First-principles data

When Y6WS12 in R-3 is calculated with PET-OMAD-S (machine-learned potential) (remark: without LO-TO splitting), the highest optical phonon frequency at Γ is 402 cm⁻¹.
We ran DFT-PBEsol on Fr2NaLiTe2 in P-4m2 and found that its elastic stiffness coefficient c13 is 12.75 GPa, its elastic stiffness coefficient c33 is 24.99 GPa, its elastic stiffness coefficient c44 is 6.43 GPa, its Poisson's ratio (Voigt–Reuss–Hill average) is 0.291, its longitudinal wave velocity of the polycrystalline aggregate is 2.283 km/s and its speed of sound (shear waves, polycrystal) is 1.240 km/s.
We ran DFT-r2SCAN on Mn3CdO4 in Pmmm (remark: not the ground state) and found that its crystal density is 6.118 g/cm3, its mean nearest-neighbor separation is 2.222 angstrom, its lattice parameter a is 3.187 angstrom, its b-axis lattice constant is 4.544 angstrom, its lattice parameter c is 6.396 angstrom and its Mn-site bond length averaged over the 6 nearest neighbours is 2.244 angstrom.
When α-TiCr2 (-1.2% [111] uniaxial strain) is calculated with PET-OMAD-S (machine-learned potential), the mean atomic volume is 13 A^3/atom. Measurements on unstrained TiCr2 (P63/mmc) find a volume of 14.05 Å³/atom (diffraction).
When ZrSnS2Te2 in P-3m1 is calculated with r2SCAN+D3(BJ), the reflectivity R(λ = 589 nm) is 20.68 %, the index of refraction at 589 nm is 2.311, the optical extinction coefficient at a wavelength of 589 nm is 0.831, the index of refraction at 193 nm is 1.961 and the optical extinction coefficient at a wavelength of 193 nm is 2.066.
We ran DFT-PBEsol on Pb3Sn2Se5 in I4/mmm (biaxially strained by -0.5% in the (001) plane) and found that its mean atomic volume is 27 A^3/atom.
We ran DFT-r2SCAN on AuRh7 in Fm-3m and found that its computed E_g is 0.0 eV.
When Lu9ZnGa2 in Cmmm is calculated with DFT-r2SCAN, the lowest Γ-point phonon frequency excluding acoustic modes (imaginary reported as negative) is 61.91 cm⁻¹.
When Ti2PtSe6 in C2/m (at 3 GPa) is calculated with rVV10, the mean atomic volume is 22 A^3/atom.
When In4GaAlP6 in Cm is calculated with PET-MAD-S 1.6 (machine-learned potential), the E_f is -0.4 eV atom⁻¹.
When In3Al4AsP6 in R3m is calculated with DFT-PBEsol, the electron effective mass m* is 0.37 m_0.
We ran DFT (LDA) on Pb7Bi2 in P-31m and found that its mean atomic volume is 29 A^3/atom.